First-principles data

Within HISS, a 2D form of Sn3Se3S (P2_1/m, monoclinic) (1L) is found to have a calculated bandgap energy of 0.91 eV.

Within HSE06 hybrid DFT, WRh5 (P-62m, hexagonal) is found to have a calculated bandgap energy of 0.00 eV.

Within HSE06 hybrid DFT, Al11InP2Sb10 (Amm2, orthorhombic) is found to have a calculated bandgap energy of 1.42 eV.

Within HSE12s, a (100) film of CaRuCuSi2 (about 8 Å thick, with Mg for the outermost Ca) is found to have a calculated bandgap energy of 0.00 eV.

When Ga0.5In0.5As (alloy, F-43m) is measured, the band gap is 0.72 eV (polycrystal, 300 K, direct, n = 5e16 to 2.5e18 cm-3, photoconductivity). Within MGGAC, the (010) surface plane of InGaAs2 (Pmc2_1, orthorhombic) (21.6 Å thick) is found to have a calculated bandgap energy of 1.44 eV.

A (001)-oriented film of LaSn (film thickness ~13 Å) was studied in DFT-LDA, where its calculated bandgap energy equals 0.00 eV.

MgMnAu2 (P4/mmm, tetragonal) was studied in mBEEF, where its calculated bandgap energy equals 0.00 eV.

Within DFT (PBEsol), the (101) surface plane of Ta4FePt (P4/mcc, tetragonal) (5.9 Å thick) is found to have a calculated bandgap energy of 0.00 eV.

Within HISS, the (001) surface plane of FePTe (P2_1/c, monoclinic) (13.7 Å thick) is found to have a calculated bandgap energy of 0.00 eV.

Within HSE06 hybrid DFT, Y5S6 (C2/m) is found to have a calculated bandgap energy of 0.00 eV.

Within r2SCAN meta-GGA, the (010) surface plane of GaAlBAs3 (Cm, monoclinic) (7.5 Å thick) is found to have a calculated bandgap energy of 0.90 eV.

Within r2SCAN meta-GGA, the (110) surface plane of Zr4TiN5 (I4/m, tetragonal) (5.0 Å thick) is found to have a calculated bandgap energy of 0.00 eV.

Within HSE06 hybrid DFT, the (100) surface plane of Rb2RuCl4Br2 (I4/mmm, tetragonal) (14.2 Å thick) (remark: doubtful) is found to have a calculated bandgap energy of 1.51 eV.

RhNi3 (Pmmn, orthorhombic) was studied in GAM, where its calculated bandgap energy equals 0.00 eV.

Within HISS, FeZn (P4/mmm, tetragonal) is found to have a calculated bandgap energy of 0.00 eV.

The (10-10) surface plane of LiSnS2 (R-3m, rhombohedral) (8.7 Å thick) was studied in HSE06 hybrid DFT, where its calculated bandgap energy equals 1.15 eV.

The (101) surface of UCuSb2 (P4/nmm) (7.8 Å film) was studied in BEEF-vdW, where its calculated bandgap energy equals 0.00 eV.

A (010)-oriented film of HfIn2 (≈14 Å thick, In → Cd substitution at the outermost In sites) was studied in HSE06 hybrid DFT, where its calculated bandgap energy equals 0.00 eV.

Within r2SCAN meta-GGA, the (001) surface plane of PdNi2B (Cmcm, orthorhombic) (6.6 Å thick) is found to have a calculated bandgap energy of 0.00 eV.

Experiment gives NbPtGe (Pnma) a band gap of 0 eV (metallic, no gap). NbPtGe (Pnma) was studied in rev-vdW-DF2, where its calculated bandgap energy equals 0.00 eV.

Within DFT (PBEsol), a (101)-oriented film of Pt3Ga (≈9 Å thick, Pt → Co substitution at the outermost Pt sites) is found to have a calculated bandgap energy of 0.00 eV.

Within HSE06 hybrid DFT, Sc5SiSe3S (Cm, monoclinic) is found to have a calculated bandgap energy of 0.00 eV.

The (001) surface plane of TaGe (P2_13, cubic) (12.7 Å thick) was studied in HSE12, where its calculated bandgap energy equals 0.00 eV.

Within HISS, Te2As2S (P-1, triclinic) is found to have a calculated bandgap energy of 0.58 eV.